Simulation summary

formula & symmetry & case & experiment & theory & remark & result \\
\hline
Hf₄MoC₂N₃ & I4mm, #107 & - & - & GGA-PBEsol & without LO-TO splitting & ω_max(Γ) 705 cm^-1 \\
MgMnRu₄Ga₂ & Immm, #71 & - & - & GGA-PBEsol & - & theoretical density 9.589 g/cm³; mean nearest-neighbour (NN) spacing 2.569 Å; lattice parameter a 5.972 Å; lattice parameter b 5.992 Å; cell length c 12.06 Å \\
Co₂PtPd & P4/mmm, #123 & - & - & r²SCAN & - & stiffness matrix element C44 107.2 GPa; maximum site-projected spin moment 2.163 Bohr magnetons; orbital part of the moment on the most strongly magnetic element 0.103 Bohr magnetons \\
TiSiGe & Amm2, #38 & +1.5% equibiaxial strain in (010) & - & LDA & - & computed energy band gap 0.0 eV \\
RuPt₆Ni & P4/mmm, #123 & with the lattice vectors of RuIr₆Ni & - & r²SCAN & - & stiffness matrix element C13 260.2 GPa; stiffness matrix element C33 410.6 GPa; stiffness matrix element C44 152.9 GPa; Hill-averaged Poisson ratio 0.333; longitudinal sound velocity vl (polycrystalline) 4.943 km/s; aggregate shear-wave velocity VS 2.474 km/s \\
IrRu₈ & I4/mmm, #139 & - & - & HSEsol & - & mean atomic volume 13 Å^3/atom \\
V₇Ni & I4/mmm, #139 & - & - & GGA-PBEsol & - & mean atomic volume 13 Å^3/atom \\
BaCa₂GaO₄F & I4/mcm, #140 & - & - & HSE06+BSE & - & refractive index n at 589 nm with electron-hole interaction 1.952 \\
C₂₂H₁₄N₂ & P2₁/c, #14 & under 1 GPa pressure & C22H14N2 (P21/c) at ambient pressure: volume = 9.59 Å³/atom (293 K, diffraction) & r²SCAN+rVV10 & - & mean atomic volume 9 Å^3/atom \\
Ti₄IrAl₅ & P4/mmm, #123 & - & - & MACE-MPA-0 (machine-learned potential) & - & lowest zone-center optical phonon frequency (negative if imaginary) 67.79 cm^-1 \\
USb₂ & Pa3̄, #205 & - & USb2 (P4/nmm): ordered moment = 1.9 μB (single crystal, for U, elastic neutron scattering) & r²SCAN & - & maximum site-projected spin moment 2.354 Bohr magnetons; energy relative to the Pnma phase 404.4 meV atom⁻¹ \\
TiFe₂AlO₆ & P4/mmm, #123 & - & - & r²SCAN & - & mean atomic volume 10 Å^3/atom \\
body-centered cubic Nb & - & - & volume = 18.07 Å³/atom (diffraction) & GGA-PBEsol & - & mean atomic volume 17 Å^3/atom \\
NaCaLuH6 & P-6 & -0.8% biaxial strain in the (11-20) plane & - & HSE & - & mean atomic volume 11 Å^3/atom \\
epsilon-Co₃N & - & +0.8% equibiaxial strain in (101̄0) & - & GGA-PBEsol & - & density of electronic states g(E) within roughly 0.2 eV on either side of the Fermi level 1.208 states/eV per atom; spin polarization ratio near the Fermi energy -44.82 %; maximum site-projected spin moment 0.860 Bohr magnetons; total energy per atom referenced to zero strain 1.459 meV atom⁻¹; average in-plane stress (σxx + σyy)/2 (tensile > 0) 3.080 GPa \\
Ag & Im-3m & at 7.5 GPa & Ag (Fm-3m) at ambient pressure: volume = 17.06 Å³/atom (diffraction) & HSE & - & mean atomic volume 17 Å^3/atom \\